CaIr₅ (P6/mmm, hexagonal) by PET-OMat-S (machine-learned potential) => formation energy -0.01 eV per atom
RbNa2Tl3I6 (C2/m) by MS2 (remark: doubtful: it includes the strain energy of another functional's geometry) => formation energy -1.07 eV per atom
CO2 (Pa-3) by SevenNet-l3i5 (machine-learned potential) (remark: doubtful: it includes the strain energy of another functional's geometry) => relative energy vs. the P42/mnm polymorph -4.87 meV atom⁻¹
L12 Al₃Ti, -1% [110] uniaxial strain by r²SCAN (remark: without LO-TO splitting) => highest Γ-point phonon frequency 369 cm-1
AlB₂Mn₂ MAB phase, +1% [001] uniaxial strain by PBEsol => lattice constant a 2.865 Å, b 10.98 Å, cell parameter along the c axis 2.826 Å, crystallographic density Dx 5.921 g/cm3, average nearest-neighbour interatomic distance 1.991 Å, shortest Mn nearest-neighbour distance 2.117 Å [observed: AlB2Mn2 (Cmmm): a = 2.92, b = 11.08, c = 2.89 Å (diffraction, on the paper's own axes)]
ZrMnGe (I4/mmm), +2.25% uniaxial strain along [001], other dimensions held by LDA => density of states within about 0.2 eV of the Fermi energy 0.831 states/eV per atom, spin polarization around the Fermi energy 33.17 %, maximum local spin moment 1.519 μ_B, strain energy per atom 5.723 meV atom⁻¹, uniaxial stress (+ tensile, − compressive) 4.328 GPa
Hg3ZnSTe3 (R3m) by PBEsol => atomic volume 30.3 A^3/atom
As₂In₅P₃ (C2, monoclinic) by PET-OMat-S (machine-learned potential) (remark: without LO-TO splitting) => highest Γ-point phonon frequency 311 cm-1
HgSe₅Sn₂Zn₂ (R3m, rhombohedral) by SevenNet-l3i5 (machine-learned potential) (remark: without LO-TO splitting) => highest Γ-point phonon frequency 195 cm-1
TiAlTa2O8 (I-4), on the lattice of YAlTa2O8 by HSE06 => calculated energy band gap 2.25 eV
CaO₁₂Sr₃Zr₄ (P4̄2m, tetragonal) by HSE06+BSE => exciton binding energy (lowest direct state) 0.516 eV, 589 nm refractive index with excitonic contributions included 2.169
Cd₂O₄Si (Pbam, orthorhombic) by PBEsol => Debye temperature derived from elastic moduli 442.7 K